Within r2SCAN+rVV10, 4H-zinc monosulfide is found to have a formation energy of -0.97 eV atom⁻¹. Experiment gives ZnS (F-43m) a formation enthalpy of -206 kJ/mol (298 K, thermochemical tables).
Within r2SCAN meta-GGA, LaGe in Pnma is found to have a formation energy of -0.93 eV atom⁻¹.
Within HSE06+D3, RuGe in P2_13, #198 is found to have a formation energy of -0.55 eV atom⁻¹.
Within r2SCAN meta-GGA, Hf27BC26 in Fm-3m, #225 (spin-unpolarized) is found to have a formation energy of -1.06 eV atom⁻¹.
YSbOS2 in P4/nmm, #129 was studied in rev-vdW-DF2, where its formation energy equals -1.82 eV atom⁻¹.
SbTeSe4 in P2 was studied in r2SCAN+rVV10, where its formation energy equals -0.09 eV atom⁻¹.
Within r2SCAN meta-GGA, Ge3SiO8 in P3_221, #154 is found to have a formation energy of -2.07 eV atom⁻¹.
Within r2SCAN meta-GGA, K3IrO4 in I4/mmm is found to have a formation energy of -1.39 eV atom⁻¹.
Al54PN53 in R3, #146 was studied in r2SCAN meta-GGA, where its formation energy equals -1.59 eV atom⁻¹.
Within r2SCAN+rVV10, Zr10Sn7 in P-31m is found to have a formation energy of -0.68 eV atom⁻¹.
ZnHfN2 in Pna21 was studied in r2SCAN+rVV10, where its formation energy equals -1.16 eV atom⁻¹.
Within revTPSS, TiTaSi in Fddd is found to have a formation energy of -0.72 eV atom⁻¹.
Fe8Ni in I4/mmm, #139 was studied in r2SCAN meta-GGA, where its formation energy equals -0.04 eV atom⁻¹.
Within r2SCAN+rVV10, CaAgZn in C2/m, #12 is found to have a formation energy of -0.28 eV atom⁻¹.
defect chalcopyrite CdGa2Se4 in I-4 was studied in r2SCAN meta-GGA, where its formation energy equals -0.75 eV atom⁻¹.
Within r2SCAN meta-GGA, W15PtC16 in Fmm2, #42 is found to have a formation energy of -0.06 eV atom⁻¹.
Within r2SCAN meta-GGA, Y15TiSe16S16 in C2, #5 is found to have a formation energy of -1.91 eV atom⁻¹.
In5As3Se3 in Cm, #8 was studied in r2SCANh, where its formation energy equals -0.55 eV atom⁻¹.
Within r2SCAN meta-GGA, SrPb2O3 in Pnma, #62 is found to have a formation energy of -1.77 eV atom⁻¹.
Within r2SCAN meta-GGA, Ba24Sc23GaO60 in Pm is found to have a formation energy of -3.38 eV atom⁻¹.
Within HSE06 hybrid DFT, Li8Nb2O9 in P-1 is found to have a formation energy of -2.42 eV atom⁻¹.
TlFeMo2O8 in P-3 was studied in r2SCAN+U+rVV10, where its formation energy equals -1.76 eV atom⁻¹.
Within r2SCAN meta-GGA, Sc6GeS5 in C2/m, #12 is found to have a formation energy of -1.94 eV atom⁻¹.
Within r2SCAN+rVV10, HgGa4As4S in Cm, #8 is found to have a formation energy of -0.41 eV atom⁻¹.